Within HSE06, monoclinic Al6GaInSb8 [Cm, #8] is found to have a lattice parameter a of 29.82 Å, a b-axis length of 4.382 Å, a c lattice constant of 7.587 Å, a ρ of 4.574 g/cc, a mean nearest-neighbour (NN) spacing of 2.675 Å and an angle between the a and c axes of the conventional cell of 104.7 deg.
orthorhombic Cd5Zn3Cs2P2As4 [Fmm2, #42] was studied in HSE06, where its lattice parameter a equals 8.715 Å, its b-axis length equals 8.836 Å, its c lattice constant equals 21.61 Å, its ρ equals 5.532 g/cc and its mean nearest-neighbour (NN) spacing equals 2.755 Å.
Within HSE06+D3, CO2 [R-3c] (at 2 GPa) is found to have a lattice parameter a of 9.533 Å, a c lattice constant of 11.77 Å, a ρ of 1.894 g/cc, a mean nearest-neighbour (NN) spacing of 1.161 Å, a shortest O–neighbor distance in the first coordination shell of 1.161 Å and a longest O bond length in the first coordination shell of 1.161 Å. Experiment gives CO2 (cubic, Pa-3) at ambient pressure a density of 1.56 g/cm³ (194 K).
Within r2SCAN, alpha-Zn2V2O7 [C2/c] (at 4.5 GPa) is found to have a lattice parameter a of 6.363 Å, a b-axis length of 8.392 Å, a c lattice constant of 10.46 Å, a ρ of 4.453 g/cc, a mean nearest-neighbour (NN) spacing of 1.762 Å and a shortest V–neighbor distance in the first coordination shell of 1.697 Å. As measured, Zn2V2O7 (alpha, monoclinic, C2/c) has a = 7.428, b = 8.329, c = 10.089 Å (300 K, powder XRD, on the paper's own axes).
tetragonal zirconium germanate (ZrGeO4) [P4/nbm, #125] ((001) in-plane biaxial strain of +1%) was studied in HSE06, where its lattice parameter a equals 5.170 Å, its c lattice constant equals 4.663 Å, its ρ equals 6.072 g/cc, its mean nearest-neighbour (NN) spacing equals 1.853 Å, its shortest Zr–neighbor distance in the first coordination shell equals 2.215 Å and its longest Zr bond length in the first coordination shell equals 2.215 Å.
Within PBEsol, Co8Sn [I4/mmm] (spins ferromagnetic) is found to have a lattice parameter a of 7.551 Å, a c lattice constant of 3.559 Å, a ρ of 9.659 g/cc and a mean nearest-neighbour (NN) spacing of 2.364 Å.
CoPd5 [R32] (at 3 GPa) was studied in PBEsol, where its lattice parameter a equals 4.662 Å, its c lattice constant equals 13.25 Å, its ρ equals 11.80 g/cc, its mean nearest-neighbour (NN) spacing equals 2.684 Å, its shortest Co–neighbor distance in the first coordination shell equals 2.692 Å and its longest Co bond length in the first coordination shell equals 2.696 Å.
tetragonal AlCuTi4 [P4/mmm, #123] was studied in r2SCAN, where its lattice parameter a equals 2.920 Å, its c lattice constant equals 11.23 Å, its ρ equals 4.893 g/cc, its mean nearest-neighbour (NN) spacing equals 2.763 Å, its shortest Al–neighbor distance in the first coordination shell equals 2.837 Å and its longest Al bond length in the first coordination shell equals 2.920 Å.
Within r2SCAN, orthorhombic ZrAl4GeS10 [Amm2, #38] ((100) in-plane biaxial strain of +0.5%) is found to have a lattice parameter a of 11.66 Å, a b-axis length of 4.798 Å, a c lattice constant of 11.90 Å, a ρ of 2.954 g/cc, a mean nearest-neighbour (NN) spacing of 2.373 Å and a shortest Ge–neighbor distance in the first coordination shell of 2.275 Å.
Li9BiSb2 [Immm] (+0.75% biaxial strain in the (001) plane) was studied in HSE06, where its lattice parameter a equals 4.683 Å, its b-axis length equals 6.602 Å, its c lattice constant equals 13.92 Å, its ρ equals 3.975 g/cc, its mean nearest-neighbour (NN) spacing equals 2.834 Å and its shortest Li–neighbor distance in the first coordination shell equals 2.825 Å.
C2N2S [Pbca] (+1% biaxial strain in the (100) plane) was studied in r²SCAN+D3(BJ), where its lattice parameter a equals 6.513 Å, its b-axis length equals 12.37 Å, its c lattice constant equals 8.513 Å, its ρ equals 1.629 g/cc, its mean nearest-neighbour (NN) spacing equals 1.264 Å and its shortest N–neighbor distance in the first coordination shell equals 1.157 Å. As measured, C2N2S (Pbca) has a = 6.87, b = 12.84, c = 8.56 Å (diffraction, on the paper's own axes).
Within r2SCAN, AgZnTe2 [I-42d] (+1.5% uniaxial strain along [110]) is found to have a lattice parameter a of 6.329 Å, a c lattice constant of 11.89 Å, a ρ of 5.975 g/cc, a mean nearest-neighbour (NN) spacing of 2.659 Å, a shortest Te–neighbor distance in the first coordination shell of 2.631 Å and a longest Te bond length in the first coordination shell of 2.743 Å.
cubic AlNiFeTi [F-43m, #216] was studied in PBEsol, where its lattice parameter a equals 5.783 Å, its ρ equals 6.506 g/cc and its mean nearest-neighbour (NN) spacing equals 2.504 Å.
A sheet of ScSb3Se4Te2 was studied in r2SCAN, where its lattice parameter a equals 4.065 Å, its b-axis length equals 7.153 Å, its mean nearest-neighbour (NN) spacing equals 2.785 Å, its thickness excluding van der Waals radii equals 6.887 Å, its shortest Se–neighbor distance in the first coordination shell equals 2.671 Å and its longest Se bond length in the first coordination shell equals 3.242 Å.
cubic carbon diselenide (CSe2) [Pa-3, #205] (pressurized to 2 GPa) was studied in r²SCAN+rVV10, where its lattice parameter a equals 6.714 Å, its ρ equals 3.730 g/cc, its mean nearest-neighbour (NN) spacing equals 1.689 Å, its shortest C–neighbor distance in the first coordination shell equals 1.689 Å, its longest C bond length in the first coordination shell equals 1.689 Å and its volumetric strain equals -14.07 %.
Within HSE06+D3, trigonal SnAl2MgO6 [P-3m1, #164] (pressurized to 1.5 GPa) is found to have a lattice parameter a of 3.067 Å, a c lattice constant of 13.43 Å, a ρ of 4.448 g/cc, a mean nearest-neighbour (NN) spacing of 1.867 Å, a shortest Mg–neighbor distance in the first coordination shell of 2.081 Å and a longest Mg bond length in the first coordination shell of 2.081 Å.